r2SCAN+rVV10 gives SnTiMoS6 (space group P3m1) a volume of 20.0 Å³/atom.
DFT-HSE06 predicts that RbLiPbF6 (space group P312) (remark: doubtful) has a hole mass (harmonic mean over directions) of 6.095 m_e.
DFT-r2SCAN predicts that Co6Sn5Al (space group Cmmm) (+3.6% isotropic strain within the (010) plane) has a density of states within about 0.4 eV of the Fermi level of 0.255 states/eV per atom, a spin polarisation near the Fermi level of 18.23 %, a largest spin moment on one atom of 1.051 μB, an energy relative to the unstrained cell of 16.65 meV/atom and a mean in-plane stress, positive in tension of 4.671 GPa.
DFT-r2SCAN gives Au2Co2TeO6 (space group C2/m) (+4.5% isotropic strain within the (010) plane) a net magnetic moment of 0.55 μB/atom.
DFT-HSE06 predicts that BaCuSi2 (space group Cmcm) has a lowest optical phonon at the zone centre (negative if imaginary) of -158.8 cm⁻¹.
Experimentally, unstrained TiO2 (anatase, I41/amd) has a hole mass of 0.8 m_e (298 K). DFT-PBEsol predicts that bronze-phase titanium(IV) oxide (uniaxial [100] strain of -0.5%) has a hole mass (harmonic mean over directions) of 3.757 m_e, an energy relative to the unstrained cell of 0.224 meV/atom and a uniaxial stress, positive in tension of -1.025 GPa.
DFT (LDA) gives NiFe2Se4 (space group C2/m) (-2.25% isotropic strain within the (001) plane) a density of states within about 0.2 eV of the Fermi level of 0.974 states/eV per atom, a spin polarisation near the Fermi level of -39.80 % and a largest spin moment on one atom of 1.729 μB.
DFT-PBEsol predicts that KTlCa2Br6 (space group R3) (on the lattice of KTlPb2Br6) (remark: doubtful) has a hole mass (harmonic mean over directions) of 8.467 m_e.
PET-MAD-S 1.6 (machine-learned potential) predicts that YCu4Al2 (space group I4/mmm) (remark: without LO-TO splitting) has a highest zone-center phonon frequency of 488 cm-1.
DFT-r2SCAN predicts that In3AsSb2 (space group P-3m1) (uniaxial [0001] strain of -0.8%) has a lattice constant a of 4.179 Å, a lattice constant c of 20.95 Å, a density of 6.948 g/cm³, a mean distance to the nearest neighbour of 2.942 Å, a shortest distance from Sb to its first shell of neighbours of 2.998 Å and a longest distance from Sb to its first shell of neighbours of 3.089 Å.
sX-LDA gives TiMo2TaSi4 (space group Pmm2) a computed band gap of 0.00 eV.
DFT-PBEsol gives Hf2Ir3Ni3 (space group Pmmm) (+1.5% isotropic strain within the (010) plane) a volume of 14.1 Å³/atom.
DFT-r2SCAN gives K2PdHg2Cl8 (space group C2/m) a volume of 27.0 Å³/atom.
PET-OMat-S (machine-learned potential) gives Fe2Ir4Pt3 (space group C2/m) (remark: not the ground state) a shear modulus (Hill average) of 136.8 GPa, a Young's modulus (Hill average) of 338.5 GPa, a Poisson's ratio (Hill average) of 0.237, a longitudinal speed of sound in a polycrystal of 4.548 km/s, a transverse speed of sound in a polycrystal of 2.671 km/s and an elastic Debye temperature of 364.9 K.
DFT-PBEsol gives MoPt3NiSi7 (space group Pmm2) a volume of 15.4 Å³/atom.
Measurements on BaTiO3 (P4mm) find a volume of 12.86 Å³/atom (diffraction). DFT-PBEsol gives tetragonal barium metatitanate a volume of 12.7 Å³/atom.
BLYP predicts that Pt3Ni3Ge4 (space group Cm) (at a pressure of 2.5 GPa) has a density of states within about 0.2 eV of the Fermi level of 0.427 states/eV per atom.
PET-MAD-S 1.6 (machine-learned potential) gives Ga4BAs4Sb (space group R3m) a formation energy of -0.18 eV/atom.
r2SCAN+D3(BJ) predicts that TiNb3S4Se4 (space group P3m1) (at a pressure of 1.5 GPa) (remark: doubtful) has a density of states within about 0.4 eV of the Fermi level of 0.362 states/eV per atom.
PET-OMat-S (machine-learned potential) predicts that epsilon-iron monosilicide (at a pressure of 8 GPa) has a volume of 10.6 Å³/atom.
PET-OMat-S (machine-learned potential) predicts that Pu2Au2In (space group P4/mbm) (remark: not the ground state) has a formation energy of -0.50 eV/atom.
DFT-r2SCAN gives Rb2PbBr4 (space group C2/m) (remark: doubtful) a mean electron effective mass of 0.65 m_e.
DFT (LDA) predicts that NbMo2Se2Te4 (space group P3m1) has a density of states within about 0.2 eV of the Fermi level of 0.456 states/eV per atom.
rigid-ion Morse (force field) gives Ruddlesden–Popper Sr4Ti3O10 ([110], [001] shear strain component = +1.5%) an energy relative to the unstrained cell of 0.653 meV/atom and a shear stress of 1.087 GPa.
rVV10 predicts that alpha-CF4 (space group C2/c) (at 4 GPa) has a computed smallest direct gap of 9.603 eV.
DFT-PBEsol predicts that Sn4C2TeSe (space group P-6m2) has a lowest optical phonon at the zone centre (negative if imaginary) of 46.33 cm⁻¹.
DFT-PBEsol predicts that cherepanovite (rhodium monoarsenide) (uniaxial [001] strain of +0.8%) has a density of states within about 0.2 eV of the Fermi level of 0.475 states/eV per atom, an energy relative to the unstrained cell of 0.437 meV/atom and a uniaxial stress, positive in tension of 1.176 GPa.
Measurements on VPt (P4/mmm) find a volume of 14.08 Å³/atom (diffraction). MACE-MPA-0 (machine-learned potential) predicts that VPt (space group Pm-3m) has a volume of 15.1 Å³/atom.
r2SCAN+rVV10 predicts that Y2Pd5Si2 (space group P4/mmm) has a formation energy of -0.99 eV/atom.
rev-vdW-DF2 predicts that W2MoSe4Te2 (space group P3m1) (+1.5% isotropic strain within the (0001) plane) (remark: doubtful) has a hole mass (harmonic mean over directions) of 0.999 m_e.
SevenNet-0 (machine-learned potential) gives SiC2N4 (space group Pn-3m) (+3.6% isotropic strain within the (111) plane) a volume of 20.3 Å³/atom.
HSE06+D3 gives H3Se2 (space group P1) (at 2 GPa) a mean electron effective mass of 0.38 m_e.